Simulation summary

Within AM05, IrPt5Ni3 (space group P31m) is found to have a heat of formation of 0.00 eV per atom. Within r²SCAN+D3(BJ), Ba₃Mg₃Sb₂AsH₃ (space group R3) is found to have an electron band mass of 0.38 m₀. two-layer pseudowollastonite (calcium metasilicate) was studied in optB86b-vdW, where its computed lowest direct band-gap energy E_dir equals 4.881 eV. Ag₂CdSiSSe₃ (space group Cm) was studied in GGA-PBEsol, where its cell volume per atom equals 24.0 Å³ per atom. Within GW (G0W0@r²SCAN), HgMg₅S₃Se₃ (space group P3m1) is found to have a computed bandgap of 2.52 eV. intermetallic Sc₂RhNi (space group P4/mmm) (cell parameters taken from Sc₂RhPd) was studied in MACE-MPA-0 (machine-learned potential), where its wavenumber of the lowest-lying optical phonon at the Brillouin zone centre (negative if imaginary) equals 98.73 cm⁻¹. the strontium gallium germanide Sr₂GaGe (space group Amm2) (cell parameters taken from Ca₂GaGe) was studied in HSE06, where its DOS within ~0.2 eV of EF equals 0.274 states/eV per atom and its average vF equals 4.369 10⁵ m/s. Within HSE06, MoRu3Al2 (space group P4/mmm) is found to have an elastic constant C33 of 422.4 GPa, an elastic constant C44 of 126.3 GPa, a Poisson's ratio νH in the Hill approximation of 0.299, a longitudinal wave speed cL in a polycrystal of 6.580 km/s, an isotropic aggregate VS of 3.524 km/s and a Debye temperature from elastic wave velocities of 490.9 K. Within GGA-PBEsol, ordered Cs₀.₅Rb₀.₅SrAs (space group P4mm) is found to have a wavenumber of the lowest-lying optical phonon at the Brillouin zone centre (negative if imaginary) of 28.92 cm⁻¹. Within r²SCAN, ordered Ga₀.₂₅Al₀.₇₅As₀.₇₅Sb₀.₂₅ (space group Cm) (-0.5% (100) biaxial strain) is found to have an E_strained − E_unstrained of 0.610 meV per atom and a mean in-plane stress σ∥ (positive = tensile) of -0.810 GPa. In the lab, In0.5Al0.5N (alloy, wurtzite, P63mc) shows an optical gap of 2.56 eV (film, sputtered on sapphire, degenerate n-type 10^20-10^21 cm-3, Burstein-Moss shifted). ordered In₀.₅Al₀.₅N (space group P3m1) (+1.5% [0001] uniaxial strain) was studied in mBJ, where its computed bandgap equals 1.40 eV. the titanium gallium silicide TiGaSi (space group Cmcm) (pressure: 3 GPa) was studied in PET-OMat-S (machine-learned potential) (remark: without LO-TO splitting), where its ω_max(Γ) equals 403 cm⁻¹. NaLi3O2 (space group P-4m2) was studied in PET-MAD-S 1.6+D3(BJ) (machine-learned potential), where its cell volume per atom equals 9.3 Å³ per atom. Experiment gives ZnS (F-43m) a volume of 19.78 Å³/atom (diffraction). zinc-blende ZnS was studied in LDA, where its cell volume per atom equals 19.0 Å³ per atom. Within PET-MAD-S 1.6 (machine-learned potential), the copper scandium aluminum oxide Cu₂ScAlO₄ (space group R-3m) (1/1 superlattice) is found to have a cell volume per atom of 11.3 Å³ per atom. Within GGA-PBEsol, Na₂LiOCl (space group P4/mmm) is found to have a computed lowest direct band-gap energy E_dir of 3.013 eV. P₂S₃ (diphosphorus trisulfide) (space group Pmn2₁) was studied in HSE06+D3(BJ), where its wavenumber of the lowest-lying optical phonon at the Brillouin zone centre (negative if imaginary) equals 63.60 cm⁻¹. intermetallic Cu₆InSn (space group P-6m2) was studied in HSE06, where its computed bandgap equals 0.00 eV. the lutetium lithium gallium sulfide LuLi₂GaS₄ (space group I-4) was studied in DD-RSH-CAM, where its computed lowest direct band-gap energy E_dir equals 5.322 eV. Within MN12-SX, the copper niobium antimonide CuNb₂Sb₃ (space group P-4m2) is found to have a computed bandgap of 0.00 eV. Within GGA-PBEsol, intermetallic TiPd₂ (space group I4/mmm) (+3% [100] uniaxial strain) (remark: without LO-TO splitting) is found to have an ω_max(Γ) of 213 cm⁻¹. Within PET-OMat-S (machine-learned potential), intermetallic TaRh₂Ni (space group P4/mmm) is found to have an arithmetic mean of the Voigt and Reuss shear moduli of 118.5 GPa, a modulus of elasticity (Hill average) of 305.6 GPa, an elastic constant C11 of 347.6 GPa, an elastic constant C12 of 168.0 GPa, an elastic constant C13 of 200.6 GPa and an elastic constant C33 of 353.6 GPa. RbGeP (space group R3m) was studied in PET-OMat-S (machine-learned potential), where its cell volume per atom equals 27.9 Å³ per atom. Within r²SCAN, ordered PbSe₀.₈Te₀.₂ (space group Immm) is found to have a hole effective mass (harmonic mean over directions) of 0.130 m₀.